Formula & Symmetry & Case & Theory & Remark & Result & experiment \\
\hline
trigonal Ba$_3$Bi$_4$Cu$_2$Mg$_2$ & P$\bar{3}$m1 & ε$_{biax}$ = -2% in the (0001) plane & DFT-r2SCAN & - & lattice parameter a 4.690 Å; c-axis length 18.11 Å; D$_{calc}$ 6.852 g/cm3; average nearest-neighbor distance 3.003 Å; distance from barium to the closest atom in its first coordination shell 3.530 Å; longest Ba bond length in the first coordination shell 3.633 Å & - \\
trigonal CoCuNi & P3m1 & pressurized to 8 GPa & DFT-PBEsol & - & ΔV/V -3.509 % & - \\
rhombohedral CaO$_6$Pb$_2$Ru & R3 & R3 site ordering, fraction of unlike pairs = 43% & DFT-r2SCAN & - & formation energy from the elements -1.57 eV per atom & - \\
tetragonal Ga$_2$Pd$_9$Ta & I4/mmm & I4/mmm site ordering, fraction of unlike pairs = 56% & HSEsol & doubtful: it includes the strain energy of another functional's geometry & configurational energy (P4/mmm ordering taken as zero) 4.922 meV atom⁻¹ & - \\
baddeleyite-type O$_2$Ti & - & - & PET-OMAD-S (machine-learned potential) & - & bulk modulus 199 GPa & bulk modulus 290 GPa (powder, high-pressure X-ray diffraction) \\
hexagonal Bi$_2$In & P6/mmm & under uniaxial strain of +1.6% in the [1$\bar{1}$00] direction, other dimensions fixed & DFT-r2SCAN & - & average nearest-neighbor distance 3.317 Å; distance from bismuth to the closest atom in its first coordination shell 3.317 Å; longest Bi bond length in the first coordination shell 3.751 Å & - \\
vacancy-ordered double perovskite Cl$_6$Cs$_2$Pt & - & - & evGW0@r²SCAN & - & calculated energy gap 5.04 eV & optical gap 2.16 eV (powder) \\
monoclinic In$_4$PbSn$_3$Te$_4$ & Pm & - & r²SCAN+D3(BJ) & - & mean bond length between the Sn site and its 4 nearest neighbours 2.789 Å & - \\